Simulation summary

PBEsol predicts that PtFe4Cr [F-43m, no. 216] (remark: doubtful) has a volume of 11.8 Å³ per atom.
HSE06 predicts that AuLa2CaSr [P4/mmm, no. 123] has a volume of 42.0 Å³ per atom.
PBEsol predicts that VZr3N4 [Pmm2, no. 25] has a volume of 11.0 Å³ per atom.
MACE-MPA-0 (machine-learned potential) predicts that ZnSn2Pb3Te6 [C2/m, no. 12] has a volume of 32.8 Å³ per atom.
r2SCAN predicts that Ga2Zn3 [P-3m1, no. 164] has a volume of 17.4 Å³ per atom.
r2SCAN+SOC gives ZnCd3Sc2Mg2 [P-4m2, no. 115] a volume of 20.1 Å³ per atom.
PBEsol gives AlSbO4 [P21/c] a volume of 10.4 Å³ per atom.
rSCAN predicts that AlIrOsTi [F-43m, no. 216] has a volume of 14.0 Å³ per atom.
HISS gives Mn2N [P63/mmc, no. 194] a volume of 8.6 Å³ per atom.
Measurements on Ni2KSe2 (I4/mmm) find a volume of 20.49 Å³/atom (300 K, diffraction). r2SCAN predicts that Ni2KSe2 [I4/mmm, no. 139] has a volume of 19.9 Å³ per atom.
HSE06 predicts that InPt2Zn [Cmcm, no. 63] has a volume of 16.0 Å³ per atom.
mBEEF gives TiCuB [P-3m1] a volume of 11.4 Å³ per atom.
PBEsol gives Al2SrS4 [Cccm, no. 66] a volume of 22.8 Å³ per atom.
HSEsol+SOC predicts that Li2K2SeTe [P4mm, no. 99] has a volume of 26.3 Å³ per atom.
Experiment gives Al2MgS4 (Pnma) a volume of 19.10 Å³/atom (diffraction). r2SCAN gives Al2MgS4 [P-42m, no. 111] a volume of 21.8 Å³ per atom.
PBEsol predicts that Pb5Sn3O12 [P1, no. 1] (ε_biax = +1% in the (001) plane) has a volume of 14.9 Å³ per atom.
MACE-MPA-0 (machine-learned potential) gives AlIr2VY [I-4m2, no. 119] a volume of 18.0 Å³ per atom.
HSE06 gives MgZrTeO6 [P312] (+3% biaxial strain in the (11-20) plane) a volume of 12.5 Å³ per atom.
HISS gives AgCuY2C [P4/mmm, no. 123] a volume of 19.1 Å³ per atom.
HSE06+D3(BJ) gives Sn2PtS3Se3 [P3m1] (at 2 GPa) a volume of 20.6 Å³ per atom.
PET-OMAD-S (machine-learned potential) predicts that ZnSiN2 [I-42d, no. 122] (ε_biax = +2.4% in the (001) plane) has a volume of 10.4 Å³ per atom.
HSE06 predicts that ZnNi2V [P4/mmm, no. 123] has a volume of 11.6 Å³ per atom.
rVV10 predicts that AuBaO2 [C2/m, no. 12] has a volume of 18.5 Å³ per atom.
SevenNet-l3i5 (machine-learned potential) predicts that ordered Si0.5Sn0.5 [Fmmm, no. 69] (ε_biax = +1.6% in the (010) plane) has a volume of 29.4 Å³ per atom.